Simulation summary

ordered Hf0.25Ti0.25Zr0.5TaGe (P4mm, No. 99), 2 + 2 superlattice
functional: DFT (r2SCAN)
theoretical VBM–CBM gap: 0.0 eV

SrAuBi intermetallic (P63mc, No. 186)
functional: SevenNet-0 (machine-learned potential)
remark: doubtful
atomic volume: 31 Å3/atom
experimental value: SrAuBi (P63/mmc): volume = 28.80 Å³/atom (diffraction)

CaRhSi (calcium rhodium silicide) (P4/nmm, No. 129)
functional: hybrid DFT (HSE06)
mean density of states in a window of roughly ±0.4 eV centred on EF: 0.370 states/eV per atom

ordered CsSn0.5Ge0.5ClBr2 (Cm, No. 8), 2 + 2 superlattice
functional: MACE-MPA-0 (machine-learned potential)
formation enthalpy: -1.4 eV per atom

LaGdTa2O8 (lanthanum gadolinium tantalum oxide) (P2, No. 3), 1 + 1 superlattice
functional: DFT (PBEsol)
theoretical VBM–CBM gap: 3.4 eV

Ba2MgCu3Sb2P2 (Pmm2, No. 25), 1 + 1 superlattice
functional: hybrid DFT (HSE06)
theoretical VBM–CBM gap: 0.0 eV

ZrPdCuIn intermetallic (P42/mmc, No. 131)
functional: DFT (r2SCAN)
atomic volume: 17 Å3/atom

L12 PtNi3 (Pm-3m, No. 221)
functional: OFR2
mean density of states in a window of roughly ±0.4 eV centred on EF: 1.380 states/eV per atom
DOS spin polarization near EF: -54.41 %
maximum spin magnetic moment on a single atom: 0.735 μB

MnB (I41/amd)
functional: HSE12
theoretical VBM–CBM gap: 0.0 eV
experimental value: MnB (Pnma): band gap = 0 eV (a metal, no gap)

TiIr2Cu intermetallic (P4/mmm, No. 123)
functional: DFT (PBEsol)
theoretical VBM–CBM gap: 0.0 eV

Na2TiAlTe4 (P-3m1), 2 + 2 superlattice
functional: DFT (PBEsol)
net magnetization: 0.1 μB per atom

Ni3Li (Pm-3m)
functional: DFT (LDA)
net magnetization: 0.2 μB per atom

chalcopyrite CdSiP2
functional: DFT (r2SCAN)
conduction-band effective mass: 0.34 m0

Fe3Al intermetallic (Pm-3n, No. 223)
functional: optPBE-vdW
net magnetization: 1.6 μB per atom
experimental value: Fe3Al (Fm-3m): saturation moment per atom = 1.3 μB

ordered Ba1.5Sr1.5SnO (R-3m, No. 166), 2 + 2 superlattice
functional: DFT (PBEsol)
theoretical VBM–CBM gap: 0.0 eV

ordered Hg0.75Zn0.25Se0.5Te0.5 (P3m1, No. 156)
functional: SCAN
589 nm reflectivity: 31.91 %
index of refraction at 589 nm: 3.414
imaginary refractive index (589 nm): 0.756
index of refraction at 193 nm: 1.716
imaginary refractive index (193 nm): 2.065